Calculated properties

DFT (r2SCAN) gives Nb4Cr2C3P3 in C2/c a Drude plasma energy ħΩ_p of 2.52 eV, an rms Fermi velocity ⟨v_F²⟩^(1/2) of 2.79 ×10⁵ m/s, a ρλ of 25.9 ×10⁻¹⁶ Ω m², an ωp,min of 2.40 eV, a max. plasma freq. of 2.63 eV and a resistivity × MFP along the best axis of 24.7 ×10⁻¹⁶ Ω m². DFT (r2SCAN) predicts that GdGeSbO6 in P312 has a 5d-projected electron count per Gd site in the occupied bands of 1.0, a normalized first moment of the occupied Gd 5d projected density of states about the VBM of -2.51 eV, a 4f-projected electron count per Gd site in the occupied bands of 7.1, a normalized first moment of the occupied Gd 4f projected density of states about the VBM of -2.18 eV, a 4s-projected electron count per Ge site in the occupied bands of 0.6 and a normalized first moment of the occupied Ge 4s projected density of states about the VBM of -6.95 eV. r2SCAN+rVV10 predicts that CdIn2Po4 in I-4 has a heat of formation of -0.30 eV/atom. DFT (r2SCAN) predicts that AcNaOSe in P4/nmm has a cell volume per atom of 22.8 Å^3/atom. DFT (r2SCAN) predicts that Ag8Pd4Sr in I4/mmm has a perceptual lightness L* of 78, a CIELAB red-green coordinate a* of 3, a b* value of 5 and a C* (CIELAB color) of 5. r2SCAN+rVV10 gives Bi4InCa in Cmcm a free-carrier plasma energy without interband screening of 5.59 eV, a lowest principal unscreened plasma frequency of 5.17 eV, a ħω of the lowest plasmon of 13.37 eV, a Q_LSP (−ε′/ε″) at 633 nm of 1.4, a solar absorptance of an opaque sample of 22 % and a visible light transmittance of a 10 nm film of 27 %. r2SCAN+U+rVV10 predicts that RbCuAuCl6 in P1 has an average QTAIM charge of Rb of 0.88 e, an average QTAIM charge of Cu of 0.96 e, an average QTAIM charge of Au of 0.85 e and an average QTAIM charge of Cl of -0.45 e. DFT (r2SCAN) predicts that AlNb5P2 in I4/mcm has an average QTAIM charge of Nb of 0.68 e, an average QTAIM charge of Al of -0.47 e and an average QTAIM charge of P of -1.47 e. DFT (r2SCAN) gives TaYC2 in Pnma a mean imaginary dielectric constant ε₂ due to interband transitions at wavelengths of 800 to 2500 nm of 18. DFT (r2SCAN) gives In2IrSr in Cmcm a free-carrier plasma energy without interband screening of 4.20 eV, a lowest principal unscreened plasma frequency of 2.80 eV, a ħω of the lowest plasmon of 11.97 eV, a Q_LSP (−ε′/ε″) at 633 nm of 0.33, a solar absorptance of an opaque sample of 43 % and a visible light transmittance of a 10 nm film of 35 %. r2SCAN+rVV10 predicts that SnInRbAs2 in C2/m has an energy offset between the first and second valence bands of 0.98 eV. DFT (r2SCAN) predicts that Ga3Rh2Y in P6/mmm has a Drude plasma energy ħΩ_p of 4.40 eV, an rms Fermi velocity ⟨v_F²⟩^(1/2) of 4.65 ×10⁵ m/s, a ρλ of 13.8 ×10⁻¹⁶ Ω m², an ωp,min of 3.56 eV, a max. plasma freq. of 5.74 eV and a resistivity × MFP along the best axis of 9.00 ×10⁻¹⁶ Ω m². DFT (r2SCAN) gives YLiOSe in P4/nmm a heat of formation of -2.65 eV/atom. DFT (r2SCAN) predicts that La2Zn7Ga in P-4m2 has a 5d-projected electron count per La site in the occupied bands of 2.8, a La 5d-band center vs. EF (occupied states) of -1.85 eV, a 4f-projected electron count per La site in the occupied bands of 0.2, a La 4f-band center vs. EF (occupied states) of -1.40 eV, a 3d-projected electron count per Zn site in the occupied bands of 10 and a Zn 3d-band center vs. EF (occupied states) of -7.27 eV. DFT (r2SCAN) gives ordered YIn0.75Al0.25 in P4/mmm an interband ε2 at 3 eV of 12 and an interband ε2 at 5 eV of 5.2. DFT (r2SCAN) gives Ga2In6PdO8 in Fm-3m a C11 of 255 GPa, a C12 of 80.5 GPa and a C44 of 44.3 GPa. r2SCAN+U gives CuCr2(P2O7)2 in P21/c a hull distance of 0.0 meV/atom and a calculated density of 3.29 g/cm3. DFT (r2SCAN) predicts that VMn3Ir4 in Pmmm has a mean V Bader volume of 8.8 Å^3, a mean Mn Bader volume of 9.6 Å^3 and a mean Ir Bader volume of 17.9 Å^3. r2SCAN shifted to the HSE06 gap predicts that Ga5AgSe8 in C2 has an index of refraction at 589 nm for light polarized 19° from the c-axis of 2.87, a refractive index for 589 nm light polarised at an angle of 19° to the a-axis of 2.92 and a nb(589 nm) of 2.94. DFT (r2SCAN) predicts that Zn3Ir2MgSi2 in P3m1 has a mean Mg Bader volume of 5.4 Å^3, a mean Ir Bader volume of 25.4 Å^3, a mean Zn Bader volume of 13.3 Å^3 and a mean Si Bader volume of 12.3 Å^3. r2SCAN+rVV10 predicts that YAg2NaCl6 in R3 has a hull distance of 16 meV/atom, a cohesive energy (E_coh) of 3.73 eV/atom and a calculated density of 3.63 g/cm3. DFT (r2SCAN) gives Cu2Pt7La3 in R-3m a DOS at the Fermi level (SOC included) of 0.56 per eV per atom and a cohesive energy per atom with spin-orbit coupling (SOC) of 5.55 eV/atom. DFT (r2SCAN) gives rubidium calcium carbonate fluoride in P-6m2 a cell volume per atom of 14.9 Å^3/atom. In the lab, RbCa(CO3)F (P-62m) shows a volume of 15.51 Å³/atom (293 K, diffraction). hybrid DFT (HSE06) gives Fe5O4F8 in Cmmm a computed band gap of 2.15 eV. DFT (r2SCAN) predicts that AlAuNi in I4mm has a 450 nm reflectance of 41 %, a 550 nm reflectance of 54 %, a 633 nm reflectance of 66 % and a 650 nm reflectance of 67 %. r2SCAN+U predicts that tundrite Na2Ce2TiSiO12C2 has a 3p-projected electron count per Si site in the occupied bands of 0.8, a normalized first moment of the occupied Si 3p projected density of states about the VBM of -6.22 eV, a 2p-projected electron count per C site in the occupied bands of 1.4, a normalized first moment of the occupied C 2p projected density of states about the VBM of -8.22 eV, a 2p-projected electron count per O site in the occupied bands of 4.9 and a normalized first moment of the occupied O 2p projected density of states about the VBM of -4.84 eV. DFT (r2SCAN) predicts that SnGa2Y2 in P4/mbm has a reflectance dip wavelength of 400 nm and a dip reflectivity R_dip of 51 %. r2SCAN+U+rVV10 predicts that CuSb2Xe2F16 in P2_1/c has a magnetic moment on the copper atom of 0.81 Bohr magnetons. r2SCAN+U gives CrGaBiO5 in C2/c a 4p-projected electron count per Ga site in the occupied bands of 0.8, a Ga 4p-band center vs. EF (occupied states) of -4.49 eV, a 3d-projected electron count per Cr site in the occupied bands of 4.0, a Cr 3d-band center vs. EF (occupied states) of -3.18 eV, a 2p-projected electron count per O site in the occupied bands of 4.9 and an O 2p-band center vs. EF (occupied states) of -3.43 eV. DFT (r2SCAN) predicts that CaCuCrS3 in P21/m has a computed V(∂Eg^dir/∂V) of -0.52 eV, a logarithmic volume derivative of the magnetic moment of 0.30 and a bulk modulus under hydrostatic loading of 68.5 GPa. DFT (r2SCAN) gives Pd7Te4 in P2_12_12 a 4d-projected electron count per Pd site in the occupied bands of 9.3, a Pd 4d-band center vs. EF (occupied states) of -2.72 eV, a 5s-projected electron count per Te site in the occupied bands of 1.8, a Te 5s-band center vs. EF (occupied states) of -12.14 eV, a 5p-projected electron count per Te site in the occupied bands of 4.0 and a Te 5p-band center vs. EF (occupied states) of -4.10 eV. DFT (r2SCAN) predicts that MgBaAsH in P3m1 has a C11 of 100 GPa, a C12 of 38.2 GPa, a C13 of 21.5 GPa, a C33 of 45.4 GPa, a C44 of 34.0 GPa and a C14 of -10.3 GPa.